DFT results

compound & symmetry & system & theory & remark & average volume per atom [Å³/atom] & experimental value \\
\hline
Hg$_{2}$GeTe$_{4}$ & I-4 & ε$_{biax}$ = -1% in the (100) plane & DFT (r2SCAN) & - & 33 & - \\
Lu4Sb2BiAs & R3m & R3m order with 20% unlike pairs & PET-OMAD-S (machine-learned potential) & doubtful: it relaxed to a cell whose proportions differ from the given one's by over 8% & 27 & - \\
C2H5N11O2 & P-1 & - & HSE06+D3 & - & 10 & volume 10.44 Å³/atom (153 K, diffraction) \\
CaBPO5 & P3221 & - & DFT (PBEsol) & - & 11 & volume 10.65 Å³/atom (diffraction) \\
RhAuMnHf & F-43m & - & DFT (PBEsol) & - & 16 & - \\
Al2SbP & I-42d & at 1 GPa & PET-OMat-S+D3(BJ) (machine-learned potential) & - & 25 & - \\
Lu$_{2}$NBi & P4/nmm & under 2 GPa pressure & DFT (r2SCAN) & - & 21 & - \\
InCu$_{7}$ & Fm-3m & - & PET-OMAD-S (machine-learned potential) & - & 13 & - \\
Zn$_{3}$HgCdSe$_{5}$ & R3m & - & DFT (LDA) & - & 24 & - \\
GaNi$_{2}$La & P6$_{3}$/mmc & - & DFT (PBEsol) & - & 18 & - \\
MoSrS$_{3}$ & Pm-3m & under 3 GPa pressure & MACE-MPA-0 (machine-learned potential) & - & 21 & - \\
NiRu$_{3}$ & Pmm2 & ε$_{biax}$ = -1.5% in the (001) plane & LAK & - & 13 & - \\
SnMo$_{5}$ & Cmmm & - & DFT (r2SCAN) & - & 16 & - \\
NiTl$_{2}$Cl$_{5}$ & I4mm & - & DFT (r2SCAN) & - & 28 & - \\
AuHf$_{4}$GeC$_{2}$ & P-6m2 & ε$_{biax}$ = -1.5% in the (0001) plane & r²SCAN+SOC & - & 16 & - \\
CuCo & P-3m1 & - & DFT (PBEsol) & - & 11 & - \\
Al$_{2}$CoPd$_{6}$ & Fmmm & - & DFT (PBEsol) & not the ground state & 14 & - \\
AlPb$_{4}$Ca$_{5}$ & P4/mmm & under 0.5 GPa pressure & DFT (LDA) & - & 26 & - \\
GdAgS2 & R-3m & - & hybrid DFT (HSE06) & - & 22 & GdAgS2 (P21): volume 22.65 Å³/atom (diffraction) \\
Heusler Co$_{2}$MnGe & - & ε$_{biax}$ = +1% in the (111) plane & hybrid DFT (HSE06) & - & 12 & - \\
C$_{10}$H$_{10}$Cl$_{2}$HgN$_{6}$O$_{2}$ & P-1 & under 1.5 GPa pressure & r²SCAN+rVV10 & - & 10 & C10H10Cl2HgN6O2 (P-1) at ambient pressure: volume 11.54 Å³/atom (298 K, diffraction) \\
Ni$_{3}$Pt$_{2}$Mo$_{3}$Mn$_{2}$ & P4/mmm & - & MACE-MPA-0 (machine-learned potential) & - & 14 & - \\
CrMo$_{2}$NbN$_{2}$ & P4mm & ε$_{biax}$ = +1% in the (001) plane & SevenNet-0 (machine-learned potential) & - & 12 & - \\
V$_{2}$HgCdO$_{6}$ & P1 & ordering with P1 symmetry, 50% of pairs unlike & DFT (PBEsol) & - & 18 & - \\
CuMn$_{4}$V$_{5}$ & P4/mmm & - & MACE-MPA-0 (machine-learned potential) & - & 12 & - \\
SnCuMn & Pnma & - & PET-OMat-S (machine-learned potential) & - & 17 & - \\
C$_{20}$H$_{17}$N$_{3}$O$_{3}$ & P1 & under 1.5 GPa pressure & MACE-MPA-0+D3(BJ) (machine-learned potential) & - & 9 & C20H17N3O3 (P1) at ambient pressure: volume 10.45 Å³/atom (293 K, diffraction) \\
Mg$_{3}$Se$_{2}$Te & P3m1 & - & hybrid DFT (HSE06) & - & 29 & - \\
Zn$_{3}$Pt$_{5}$ & Pbam & - & DFT (PBEsol) & - & 14 & - \\
CdNa$_{2}$Br$_{4}$ & Cmmm & - & DFT (PBEsol) & - & 29 & - \\
SnAsTe$_{3}$ & P2$_{1}$/m & - & PET-MAD-S 1.6 (machine-learned potential) & - & 32 & - \\
NaCoC4O4 & I-4m2 & - & PET-OMat-S (machine-learned potential) & - & 16 & NaCoC4O4 (Pbcm): volume 17.49 Å³/atom (diffraction) \\